PET-OMat-S (machine-learned potential) gives Si2TaTi (P2/m) an atomic volume of 15.6 Å3/atom.
r2SCAN predicts that InNiO2 (C2/m) has an atomic volume of 12.1 Å3/atom.
PBEsol predicts that In2MgRh3 (P-3m1) has an atomic volume of 15.7 Å3/atom.
PET-OMAD-S (machine-learned potential) predicts that HfNb4 (R-3m) has an atomic volume of 18.2 Å3/atom.
r2SCAN gives HfTi3N2 (Amm2) an atomic volume of 13.1 Å3/atom.
MS1 gives kesterite Cu2MgSe4Sn an atomic volume of 24.1 Å3/atom.
HSE06 gives HfCo3 (Pm-3m) (remark: doubtful: the run may have ended in a false, metastable or unconverged electronic or spin state) an atomic volume of 13.5 Å3/atom.
PET-OMat-S (machine-learned potential) gives AsGaP4Sb4 (Imm2) an atomic volume of 27.6 Å3/atom.
GAM gives Au4Al (Cmmm) an atomic volume of 19.5 Å3/atom. In experiments on Au4Al (P213), the volume is 16.59 Å³/atom (diffraction).
r2SCAN predicts that tetragonal rutile vanadium dioxide (at 2.5 GPa) has an atomic volume of 9.6 Å3/atom. When VO2 (P42/mnm) at ambient pressure is measured, the volume is 9.77 Å³/atom (diffraction).
PBEsol predicts that Be2CdHg2O5 (R3m) has an atomic volume of 12.1 Å3/atom.
LDA gives CdSbI (P21/m) an atomic volume of 35.8 Å3/atom.
GAM predicts that CaZn2GeSi (I-4m2) has an atomic volume of 18.9 Å3/atom.
HSE06 gives Na3S2Se2Ta (Fmm2) an atomic volume of 30.4 Å3/atom.
PET-OMat-S (machine-learned potential) gives Cr2GeSn3 (Amm2) an atomic volume of 17.7 Å3/atom.
vdW-DF2 gives indium(III) nitride (-2.4% uniaxial strain along [11-20]) an atomic volume of 17.0 Å3/atom. Experimentally, unstrained InN (P63mc) has a volume of 15.39 Å³/atom (diffraction).
PBEsol predicts that HZO (Pc) has an atomic volume of 11.5 Å3/atom.
PET-OMAD-S (machine-learned potential) predicts that Al7In (Fm-3m) has an atomic volume of 17.4 Å3/atom.
rSCAN gives IrRhScSi2 (I-4m2) an atomic volume of 15.5 Å3/atom.
LDA gives CdBe3S3Se (Pmm2) (+1.5% uniaxial strain along [100]) an atomic volume of 16.8 Å3/atom.
HSE06 gives AgK2NaO2 (I4/mmm) an atomic volume of 21.5 Å3/atom.
optB86b-vdW predicts that TiTa3Zr2N6 (R32) has an atomic volume of 10.9 Å3/atom.
r2SCAN+D3(BJ) gives AlS2Sb3Se2Te2 (Cm) an atomic volume of 27.6 Å3/atom.
PET-MAD-S 1.6 (machine-learned potential) predicts that As5B3GaIn (Cm) has an atomic volume of 17.7 Å3/atom.
SCAN predicts that IrNi (R-3m) has an atomic volume of 12.1 Å3/atom.
BEEF-vdW gives La2Ni2Y (Cmmm) an atomic volume of 25.5 Å3/atom.
LDA gives TiMoAl (P63/mmc) an atomic volume of 14.9 Å3/atom.
PET-MAD-S 1.6+D3(BJ) (machine-learned potential) gives iodine bromide (Cmcm) an atomic volume of 37.1 Å3/atom.
r2SCAN+SOC predicts that Ca2LaSe3 (Immm) has an atomic volume of 26.9 Å3/atom.
r2SCAN predicts that GaIn2P3 (I-4m2) (at 2 GPa) has an atomic volume of 23.2 Å3/atom.
r2SCAN gives OTi3 (R-3c) an atomic volume of 13.6 Å3/atom. In the lab, OTi3 (P-31c) shows a volume of 13.72 Å³/atom (diffraction).
r2SCAN+SOC gives CdS2Zn (R3m) an atomic volume of 22.4 Å3/atom.